First-principles data

rock-salt VC
functional: SevenNet-l3i5 (machine-learned potential)
bulk modulus B$_{0}$: 306 GPa

SnSi5C3Ge3 (Cm)
functional: SevenNet-0 (machine-learned potential)
bulk modulus B$_{0}$: 99 GPa

WRu2Al (Fm-3m)
functional: MACE-MPA-0 (machine-learned potential)
bulk modulus B$_{0}$: 300 GPa

Sc2BiTiO6 (#146)
functional: CHGNet 0.3.0 (machine-learned potential)
bulk modulus B$_{0}$: 125 GPa

InGaN2 (P3m1)
functional: PET-OMAD-S (machine-learned potential)
bulk modulus B$_{0}$: 150 GPa

Al$_{5}$Co$_{3}$ (Im-3m)
functional: MACE-MPA-0 (machine-learned potential)
bulk modulus B$_{0}$: 156 GPa

Hg2SeTe (P3m1)
functional: DFT (PBEsol)
bulk modulus B$_{0}$: 45 GPa

rock-salt VN
functional: DFT (PBE)
bulk modulus B$_{0}$: 315 GPa
measured: VN (B1, Fm-3m): bulk modulus = 268 GPa (film on MgO substrate, may not reflect bulk value)

delta-WN
functional: DFT (PBE)
bulk modulus B$_{0}$: 376 GPa
measured: bulk modulus = 383 GPa

Cr$_{3}$TiN (R-3m)
functional: MACE-MPA-0 (machine-learned potential)
remark: doubtful
bulk modulus B$_{0}$: 211 GPa

Cs$_{2}$Mg$_{2}$SbBi (P4mm)
functional: DFT (PBE)
bulk modulus B$_{0}$: 15 GPa

hexagonal BN, initial space group P63/mmc
functional: GFN1-xTB (tight binding)
bulk modulus B$_{0}$: 127 GPa
measured: bulk modulus = 36 GPa (h-BN)